DFT results

SnPtS4, sheet, on the lattice of SnPtSe4
functional: DFT (PBE)
theoretical smallest direct gap: 1.721 eV

Ba$_3$CdP$_2$O (P4/mmm, no. 123), on the lattice of Ba3ZnP2O
functional: PBE0
theoretical smallest direct gap: 2.103 eV

CuAu-ordered GaAlAs2 (P-4m2), -1% biaxial strain in the (001) plane
functional: DFT-LDA
theoretical smallest direct gap: 1.098 eV

MgCd3S2Se2 (Cm)
functional: HSE06@PBE
theoretical smallest direct gap: 2.064 eV

RbAu$_2$Br$_3$ (Cmcm, no. 63)
functional: LAK
theoretical smallest direct gap: 1.847 eV

KLaHf$_2$O$_6$ (Fm$\bar{3}$m, no. 225)
functional: HSEsol
theoretical smallest direct gap: 4.549 eV

La$_2$YAl$_3$O$_9$ (P$\bar{3}$m1, no. 164), +1.6% uniaxial strain along [11-20]
functional: PBE0@PBE
theoretical smallest direct gap: 5.845 eV

Mg$_2$PBr (P3m1, no. 156)
functional: GW (G0W0 from PBE)
theoretical smallest direct gap: 2.860 eV

α-gallium nitride
functional: PBE0@PBE
theoretical smallest direct gap: 3.575 eV
experimental value: band gap = 3.51 eV (wurtzite, 2 K)

GaAlN2 (P3m1)
functional: HSE06@PBE
theoretical smallest direct gap: 4.096 eV

karrooite (magnesium dititanate) (Cmcm, no. 63)
functional: LDA+U
theoretical smallest direct gap: 3.464 eV
experimental value: band gap = 3.6 eV (298 K)

HfSnO$_4$ (I4$_1$/amd, no. 141)
functional: PBE0
theoretical smallest direct gap: 4.792 eV